First-principles data

- monoclinic AgLiGeS3 (P2_1), (001) biaxial strain, ε = -1%: PBE computed VBM–CBM gap 1.57 eV
- trigonal Mo3ZrC2N2 (P-3m1): PET-OMAD-S (machine-learned potential) lowest optical phonon frequency at Γ (imaginary shown as negative) 104.3 cm⁻¹
- tetragonal AlScLa2O6 (P4/mmm), 8 GPa: PBE (remark: doubtful) direction-averaged hole mass mh (harmonic mean) 1.152 m_0
- EuPdCdIn (F-43m): PBEsol ρ 9.318 g/cc, mean nearest-neighbour (NN) spacing 3.040 Å, cell parameter a 7.022 Å, In-site bond length averaged over the 8 nearest neighbours 3.040 Å
- rhombohedral Zn3Mg2O5 (R3m): PBEsol ΔEf -1.93 eV atom⁻¹
- cubic TiBiO3 (Pm-3m): PET-OMat-S (machine-learned potential) (remark: without LO-TO splitting) top zone-centre optical mode 485 cm⁻¹
- cubic Nb3Sb (Pm-3n), (001) biaxial strain, ε = -3.6%: LDA computed VBM–CBM gap 0.00 eV [experimental value: unstrained Nb3Sb (Pm-3n): band gap = 0 eV (a metal, no gap)]
- Sr2HfZrO6 (Fm-3m): PBEsol electron band mass 0.48 m_0
- CoNi3Si8 (Cmmm): rev-vdW-DF2 average DOS within approximately ±0.4 eV of the Fermi level 0.200 states/eV per atom
- orthorhombic CoV2YH6 (Amm2): LDA cell parameter a 4.408 Å, b 3.309 Å, length of lattice vector c 10.42 Å, ρ 5.588 g/cc, mean nearest-neighbour (NN) spacing 1.709 Å
- rhombohedral AlGa2InO6 (R3): SevenNet-l3i5 (machine-learned potential) (remark: without LO-TO splitting) top zone-centre optical mode 647 cm⁻¹
- hexagonal MoN (P6_3/mmc), +1.6% [0001] uniaxial strain: PBEsol mean strain normal to the load axis -0.381 %